Simulation summary

Cd2Zn3S2Se3 [R3m, rhombohedral], (11-20) in-plane biaxial strain of +1%; GGA-PBEsol; volume per atom: 23.5 Å³/atom
NaTe [R3m, rhombohedral]; GGA-PBEsol; volume per atom: 31.4 Å³/atom
HfPt2Ga [P63/mmc, hexagonal]; optB88-vdW; volume per atom: 17.3 Å³/atom
GaSbSSe2 [P3m1]; HSE06+D3(BJ); volume per atom: 22.4 Å³/atom
A15 Mo3Ge [Pm-3n]; r2SCAN+SOC; volume per atom: 15.0 Å³/atom
NaCaP [F-43m, cubic]; PET-OMat-S+D3(BJ) (machine-learned potential); volume per atom: 24.8 Å³/atom
Sr2Ru4Si2AsP [Amm2]; HISS; volume per atom: 18.1 Å³/atom
ε-Au3In, external pressure of 9 GPa; r2SCAN+SOC; volume per atom: 17.2 Å³/atom [experiment: Au3In (Pmmn) at ambient pressure: volume = 17.98 Å³/atom (diffraction)]
BiSI [P3m1]; HSE06+D3; volume per atom: 33.4 Å³/atom [experiment: BiSI (Pnma): volume = 29.62 Å³/atom (diffraction)]
SnPt3Ge2 [P6/mmm, hexagonal]; r2SCAN+rVV10; volume per atom: 18.7 Å³/atom
Ga5PAs4 [I-4m2]; GFN1-xTB (tight binding); volume per atom: 23.7 Å³/atom
BaO (barium monoxide) [P63mc, hexagonal]; r2SCAN+rVV10+SOC; volume per atom: 23.9 Å³/atom
Li2ScTlS2Se2 [P1], -2.25% uniaxial strain along [010]; r2SCAN meta-GGA; volume per atom: 24.9 Å³/atom
1T-niobium ditelluride [P-3m1, trigonal], external pressure of 2 GPa; HSE06+D3(BJ); volume per atom: 23.2 Å³/atom [experiment: NbTe2 (C2/m) at ambient pressure: volume = 26.20 Å³/atom (diffraction)]
LiAuF4 [C2/m]; r2SCAN meta-GGA; volume per atom: 13.0 Å³/atom [experiment: LiAuF4 (C2/c): volume = 12.22 Å³/atom (diffraction)]
SnFBr [C2/m, monoclinic]; rVV10; volume per atom: 22.7 Å³/atom